r2SCAN run on SrLaPd2Sb2 in P-3m1 finished: a-axis length = 4.574 Å, c-axis length = 8.779 Å, crystallographic density D_x = 7.130 g/cc, average nearest-neighbor distance = 2.902 Å
r2SCAN run on A15 niobium-tin finished: a-axis length = 5.304 Å, crystallographic density D_x = 8.845 g/cc, average nearest-neighbor distance = 2.730 Å, smallest first-neighbour distance of niobium = 2.652 Å, longest center-to-vertex distance in the Nb coordination polyhedron = 3.248 Å; vs measured: a = 5.29 Å (beta-W type, 75.1 at.% Nb), density = 8.92 g/cm³ (Cr3Si type, from X-ray cell, X-ray density)
r2SCAN run on Zr2O in P42/mnm finished: a-axis length = 5.405 Å, c-axis length = 3.293 Å, crystallographic density D_x = 6.852 g/cc, average nearest-neighbor distance = 2.209 Å
r2SCAN run on monoclinic GaNi4Nb in No. 12, (010) biaxial strain, ε = +2% finished: a-axis length = 8.436 Å, b-axis length = 3.347 Å, c-axis length = 5.519 Å, crystallographic density D_x = 8.955 g/cc, average nearest-neighbor distance = 2.520 Å, smallest first-neighbour distance of nickel = 2.503 Å
r2SCAN+D3(BJ) run on rhombohedral boron monosulfide finished: a-axis length = 3.043 Å, average nearest-neighbor distance = 1.820 Å; vs measured: a = 3.059, c = 20.371 Å (rhombohedral r-BS, hexagonal setting, powder X-ray diffraction)
r2SCAN run on monoclinic HfK2Cl2I4 in No. 12, +2.4% uniaxial deformation along [001] finished: a-axis length = 13.00 Å, b-axis length = 8.182 Å, c-axis length = 8.326 Å, crystallographic density D_x = 4.043 g/cc, average nearest-neighbor distance = 2.817 Å, smallest first-neighbour distance of chlorine = 2.423 Å
r2SCAN run on tetragonal SnSi5 in No. 119 finished: a-axis length = 3.969 Å, c-axis length = 16.95 Å, crystallographic density D_x = 3.223 g/cc, average nearest-neighbor distance = 2.408 Å, smallest first-neighbour distance of tin = 2.549 Å, longest center-to-vertex distance in the Sn coordination polyhedron = 2.549 Å
r2SCAN+D3(BJ) run on tetragonal Y2O2BrI in No. 99 finished: a-axis length = 3.878 Å, c-axis length = 8.760 Å, crystallographic density D_x = 5.252 g/cc, average nearest-neighbor distance = 2.575 Å, average distance between Y and its 4 nearest neighbours = 2.232 Å